Calculated properties

lithium gallium diselenide (space group I-42d, no. 122) was studied in DFT-PBEsol, where its static relative permittivity equals 8.7. AuPd intermetallic (space group P-6m2, no. 187) was studied in DFT (r2SCAN), where its ρab (phonon-limited, 300 K) equals 5.330 uOhm cm, its 300 K lattice-scattering resistivity along c equals 6.203 uOhm cm, its electron-phonon coupling strength λ equals 0.174 and its electron mean free path λ (300 K) equals 21.96 nm. When AuPd (alloy, Fm-3m) is measured, the resistivity is 23.53 μΩ cm (293 K, recommended value from a critical evaluation of measurements). h-boron nitride was studied in r²SCAN+rVV10, where its V/N equals 8.8 Å³/atom. In experiments on it, the volume is 9.04 Å³/atom (diffraction). Ti6Mn3TlCd2 intermetallic (space group Cmmm, no. 65) was studied in DFT (r2SCAN), where its V/N equals 15.9 Å³/atom. Al1 O1 Se2 Y1 (space group P4/nmm, no. 129) was studied in HISS+SOC, where its V/N equals 19.0 Å³/atom. Within DFT (r2SCAN), Bi1 Cu1 O1 Te1 (space group P4/nmm, no. 129) (uniaxially strained by -1.5% along [100]) (remark: without LO-TO splitting) is found to have a highest-frequency Γ mode without LO–TO splitting of 384 1/cm. Within DFT-PBEsol, hafnium niobium carbide (HfNb2C3) (space group P-3m1, no. 164) is found to have a V/N of 11.4 Å³/atom. Ge2 Pb1 Si2 (space group R3m, no. 160) was studied in DFT (r2SCAN), where its theoretical band-gap energy equals 0.00 eV.